Calculated properties

r2SCAN+SOC run on monoclinic Bi₃TeSe₃(010) surface (#11), t_film = 10.1 Å finished: average DOS within approximately ±0.2 eV of the Fermi level = 0.255 states/eV per atom
LDA+U run on cubic lithium orthoniobate (#217), Mn_Li, 1 out of 12 finished: theoretical energy gap between occupied and unoccupied states = 0.062 eV
r2SCAN run on monoclinic NbTa₆ (#12) finished: average DOS within approximately ±0.2 eV of the Fermi level = 1.285 states/eV per atom
AM05 run on monoclinic MoW₂TaGe₈ (#6), neutral V_Ge (site 2 of 8), 24-site supercell, all Δμ = 0 relative to the elemental phases (remark: doubtful: it includes the strain energy of another functional's geometry) finished: defect formation energy = 2.19 eV
DSH run on α-arsenic tritelluride (#12), vanadium at the As position (6-fold site), 1 out of 12 finished: M_tot per cell = 2 Bohr magnetons, highest spin magnetic moment among all atomic sites = 2.108 Bohr magnetons
r2SCAN run on hexagonal PdMg₃ (#185) (remark: doubtful: the k-mesh, or the interpolation on it, may be too coarse) finished: lattice parameter a = 8.008 Å, c lattice constant = 8.291 Å; vs expt.: a = 7.987, c = 8.422 Å (293 K, diffraction)
r2SCAN+rVV10 run on tetragonal AuCoSr₂N (#123) finished: average DOS within approximately ±0.4 eV of the Fermi level = 0.424 states/eV per atom
LDA run on triclinic Sn₂Si₅ (#1), Ge_Si (site 7 of 10), 1 out of 20 (remark: doubtful: it includes the strain energy of another functional's geometry) finished: substitution energy = -0.02 eV
vdW-DF3-opt2 run on orthorhombic Pt₃Ti₄Ta (#65) (remark: doubtful: it includes the strain energy of another functional's geometry) finished: formation energy = -0.67 eV per atom
HSE12s run on trigonal ZnHg₂Te₃(11-20) surface (#156), t_film = 6.7 Å finished: theoretical band gap = 1.74 eV
HSE06 run on CaBiO2I (I4mm), In substituting for Ca, 1 in 5 (remark: doubtful: it includes the strain energy of another functional's geometry) finished: substitution energy = 4.51 eV
HSE06 run on orthorhombic AuNiLa₂Mg₄(010) surface (#38), t_film = 11.0 Å finished: average DOS within approximately ±0.2 eV of the Fermi level = 0.554 states/eV per atom